- wurtzite zinc sulfide (space group P63mc), biaxially strained by -0.5% in the (0001) plane: Stillinger-Weber (force field) mean atomic volume 19.7 Å³ per atom [measured: unstrained ZnS (P63mc): volume = 19.81 Å³/atom (diffraction)]
- Y2Mn2AlSb (space group Amm2): DFT-PBE net spin moment 0.89 μB/atom
- PbSi4C5 (space group P3m1): DFT (LDA) (remark: doubtful: it includes the strain energy of another functional's geometry) formation enthalpy 0.27 eV per atom
- tetragonal barium titanate, at the lattice parameters of PbTiO3: DFT-PBEsol (remark: doubtful) static εr 60.9 [measured: unstrained BaTiO3 (P4mm): static permittivity = 1200 (298 K)]